Compound	Space group	System	Theory	Result	expt.
orthorhombic Zn$_2$SiAs$_3$	Imm2, #44	-	DFT-r2SCAN	spin polarisation of the current, negative for the minority spin 0.00 %; lowest plasma frequency of any direction 0.91 eV; highest plasma frequency of any direction 5.59 eV; resistivity times mean free path 32.1 10⁻¹⁶ Ω m²; resistivity times mean free path, along the best axis 11.9 10⁻¹⁶ Ω m²; resistivity times mean free path, along the worst axis 269.1 10⁻¹⁶ Ω m²	-
AlMoO3	R3m	-	r2SCAN+U	shear modulus 88 GPa; Young's modulus 233 GPa	-
cubic BaIrP	P2$_1$3, #198	-	r2SCAN+rVV10	volume 22.6 Å³ per atom	-
monoclinic Sn$_5$TeS$_4$	Cc, #9	temperature: 300	Boltzmann equation in r2SCAN+rVV10	mean lattice thermal conductivity at 300 K by the Boltzmann equation in r2SCAN 1.20 W/(m K); lattice thermal conductivity in its worst direction at 300 K by the Boltzmann equation in r2SCAN 0.64 W/(m K); ratio of the best direction's lattice thermal conductivity to the worst's at 300 K by the Boltzmann equation in r2SCAN 2.91; mean width of the phonons, as a share of their frequency, at 300 K by the Boltzmann equation in r2SCAN 2.61 %; share of the lattice thermal conductivity that is tunnelling between modes at 300 K by the Boltzmann equation in r2SCAN 13.21 %	-
orthorhombic YCrGeO$_5$	Pbam, #55	-	r2SCAN+U	density 5.52 g/cm³; energy above competing phases -8 meV/atom	-
monoclinic Mg$_2$Cd$_2$Te$_3$Se	C2, #5	-	AMSET without the carriers' screening of phonons (r2SCAN's bands fitted to HSE06's, with spin-orbit coupling)	share of polar phonons in the pure crystal's scattering of electrons at 900 K 96 %; ratio of the best axis's peak power factor with electrons at 900 K by AMSET to the worst axis's at that doping 1.1; peak power factor with electrons at 900 K by AMSET along the best axis 4.5 μW/(cm K²); conductivity with 10¹⁹ electrons per cm³ at 900 K by AMSET 79 S/cm; mobility with 10¹⁹ electrons per cm³ at 900 K by AMSET 49 cm²/(V s)	-
tetragonal LiGa$_3$Sb$_2$S$_2$	P-4m2, #115	carriers: holes	DFT-HSE06	hole mass in HSE06, in the lightest direction 0.20 mₑ; hole mass in HSE06, in the heaviest direction 2.33 mₑ; assured density-of-states mass of the holes in HSE06 0.33 mₑ; complexity factor of the holes in HSE06 1.3; assured complexity factor of the holes in HSE06 1.3; least vertical distance from the holes' band to the next, near its edge, in HSE06 0.31 eV	-
hexagonal LaAlTeO$_6$	P-6c2, #188	-	DFT-HSE06	volume 12.9 Å³ per atom	-
cubic CuBeSi	F-43m, #216	spin-orbit: if heavy	r2SCAN with the coupling to phonons	Sommerfeld coefficient γ in r2SCAN, with any correction for spin-orbit coupling 3.30 mJ/(mol K²)	-
BeAl2SiAs4	I-4	(102) surface	DFT-r2SCAN	surface energy 0.92 J/m²	-
rhombohedral Ba$_8$Pt$_3$Cu	R-3m, #166	(0001) surface	r2SCAN+rVV10	work function 2.61 eV	-
CdBe2Te3	Cc	-	DFT-HSE06	calculated least direct gap 2.98 eV	-
Sb2Te	P-3m1	-	r2SCAN+rVV10	density 6.82 g/cm³; energy above competing phases 89 meV/atom; cohesive energy 2.68 eV/atom; states at Fermi level 0.50 per eV per atom	-
trigonal PrNdTe$_2$	P-3m1, #164	-	r2SCAN+rVV10	energy of formation -1.66 eV per atom	-
orthorhombic SrGd$_2$O$_4$	Pnma, #62	-	DFT-r2SCAN	net moment 0.00 μB per atom	-
tetragonal Ga$_2$AlAs$_3$	I-4m2, #119	-	DFT-HSE06	calculated band gap 1.70 eV	-
monoclinic ferric phosphate	-	-	r2SCAN+U	volume 13.9 Å³ per atom	volume = 13.69 Å³/atom (295 K, diffraction)
tetragonal AgZnBeAlSe$_4$	I-4, #82	(103) surface	DFT-r2SCAN	surface energy 0.49 J/m²	-
cubic Y$_4$ZnS$_3$	Pm-3m, #221	(100) surface	DFT-r2SCAN	surface energy 0.79 J/m²	-
hexagonal GdAu$_3$O$_6$	P6$_3$/mmc, #194	-	HSE06, on the structure from r2SCAN, of the electrons alone, at long wavelengths	birefringence in HSE06 0.426; refractive index in HSE06 2.198	-
rhombohedral Sc$_3$AlB$_4$N$_2$	R-3m, #166	-	DFT-r2SCAN	density 3.89 g/cm³; energy above competing phases 119 meV/atom; cohesive energy 6.19 eV/atom; states at Fermi level 0.20 per eV per atom	-
orthorhombic MgZnSb$_2$	Pca2$_1$, #29	temperature: 600, bands: hse06, carriers: holes, doping: 19	strained cells' stresses (r2SCAN)	longitudinal modulus, as AMSET was given it 75 GPa	-
rhombohedral CaTa$_2$SbO$_3$N$_3$	R3, #146	-	DFT-r2SCAN	density 7.91 g/cm³; energy above competing phases 251 meV/atom; cohesive energy 6.10 eV/atom	-
CaYSi4	I-4m2	-	DFT-r2SCAN	energy of formation -0.49 eV per atom	-